Calculated properties

## Fe2 N1 in Pnnm, No. 58
GGA-PBE results
atomic volume: 9.4 Å^3/atom
experiment: Fe2 N1 (P-31m): volume 9.75 Å³/atom (diffraction)

## Ba4 Cd1 Ir5 in Pmmm, No. 47
r²SCAN results
atomic volume: 25.5 Å^3/atom

## AgF4 in I4/mmm
GGA-PBE results
atomic volume: 15.7 Å^3/atom

## rhombohedral Ni3Se2 in R32, No. 155
GGA-PBE results
atomic volume: 15.3 Å^3/atom
experiment: volume 15.22 Å³/atom (diffraction)

## F5 Li9 O4 Pd2 in Immm, No. 71
r2SCAN+rVV10 results
atomic volume: 9.1 Å^3/atom

## Bi2 Cd1 S4 in Pnma, No. 62
r2SCAN+rVV10 results
atomic volume: 24.1 Å^3/atom

## LaMg2RuO6 in P21
r²SCAN results
atomic volume: 11.4 Å^3/atom

## Ca1 Cl4 K1 Na1 in Imma, No. 74
r2SCAN+rVV10 results
atomic volume: 30.2 Å^3/atom